A substitutional Ga impurity at the Sn site (Ga_Sn) (next to 4 S and 2 Se) in ordered SnS1.5Se0.5 (Ima2) (1 in 8) was studied in GGA-PBE, where its length of lattice vector a equals 7.357 Å, its length of lattice vector b equals 10.70 Å, its lattice constant c equals 7.514 Å, its ⟨d⟩ from the doped site to its 6 NNs equals 2.567 Å and its change in average atomic volume equals -2.813 %.
Within GGA-PBEsol, a substitutional C impurity at the P site (C_P) (site 4 of 8) in In2GaAlP4 (Cm) (6.25% C) is found to have a length of lattice vector a of 25.99 Å, a length of lattice vector b of 3.914 Å, a lattice constant c of 6.916 Å, a ⟨d⟩ from the doped site to its 4 NNs of 2.078 Å and a change in average atomic volume of -3.420 %.
Within GGA-PBEsol, scrutinyite (lead dioxide) is found to have a length of lattice vector a of 5.058 Å, a length of lattice vector b of 5.928 Å, a lattice constant c of 5.473 Å, a volumetric mass density of 9.681 g/cc, an average nearest-neighbour interatomic distance of 2.141 Å and a minimum interatomic distance of 2.141 Å. In experiments on it, a = 4.948, b = 5.951, c = 5.497 Å (diffraction, on the paper's own axes) and the density is 9530 kg/m³ (α).
Within GGA-PBEsol, CaAg (Cmcm) is found to have a length of lattice vector a of 4.045 Å, a length of lattice vector b of 11.13 Å, a lattice constant c of 4.600 Å, a volumetric mass density of 4.744 g/cc, an average nearest-neighbour interatomic distance of 2.974 Å and a minimum interatomic distance of 2.817 Å. As measured, CaAg (Cmcm) has a = 4.08, b = 11.48, c = 4.65 Å (diffraction, on the paper's own axes).
Within PBE+D3(BJ), ZrSnSe4 (P2/m) is found to have a length of lattice vector a of 5.975 Å, a length of lattice vector b of 3.773 Å, a lattice constant c of 6.706 Å, a volumetric mass density of 5.780 g/cc, an average nearest-neighbour interatomic distance of 2.698 Å and a β angle of the conventional unit cell of 92.20 deg.
A substitutional C impurity at the Ge site (C_Ge) in zinc-blende Si0.5Ge0.5 (12.5% C) was studied in GGA-PBEsol, where its length of lattice vector a equals 5.411 Å, its ⟨d⟩ from the doped site to its 4 NNs equals 2.072 Å and its change in average atomic volume equals -7.679 %.
Within PBE+D3(BJ), ZrAsBr (P3m1) is found to have a length of lattice vector a of 3.763 Å, a lattice constant c of 6.183 Å, a volumetric mass density of 5.387 g/cc, an average nearest-neighbour interatomic distance of 2.682 Å and an average interlayer spacing of 6.183 Å.
WMoGe2Si2 (P4mm) was studied in GGA-PBE, where its length of lattice vector a equals 3.282 Å, its lattice constant c equals 8.083 Å, its volumetric mass density equals 9.177 g/cc, its average nearest-neighbour interatomic distance equals 2.643 Å and its minimum interatomic distance equals 2.630 Å.
corundum-type indium oxide was studied in r²SCAN, where its length of lattice vector a equals 5.508 Å, its lattice constant c equals 14.56 Å, its volumetric mass density equals 7.231 g/cc, its average nearest-neighbour interatomic distance equals 2.130 Å and its minimum interatomic distance equals 2.130 Å. In experiments on it, a = 5.478, c = 14.51 Å (rhombohedral) and the density is 7.31 g/cm³ (rhombohedral, calculated from the unit cell).
MoH (P42/mmc) was studied in GGA-PBE, where its length of lattice vector a equals 2.962 Å and its lattice constant c equals 4.335 Å.
Sb substituting for Si (next to 2 Ge, 1 Ir and 5 Ni) in IrNi3GeSi3 (Pm) (16.7% Sb) was studied in GGA-PBEsol, where its length of lattice vector a equals 5.302 Å, its length of lattice vector b equals 3.464 Å, its lattice constant c equals 5.838 Å, its ⟨d⟩ from the doped site to its 8 NNs equals 2.623 Å and its change in average atomic volume equals 4.770 %.
Within DFT-LDA, YTi2Ga4 (I4/mmm) is found to have a length of lattice vector a of 6.619 Å and a lattice constant c of 5.328 Å. Measurements on it find a = 6.712, c = 5.484 Å (diffraction).